DFT results

| formula | symmetry | system | theory | volume per atom [Å3/atom] | lab value |
|---|---|---|---|---|---|
| NbLiO3 | P21/c | -0.75% uniaxial strain along [100] | PET-OMAD-S (machine-learned potential) | 11.9 | unstrained NbLiO3 (R3c): volume 10.63 Å³/atom (293 K, diffraction) |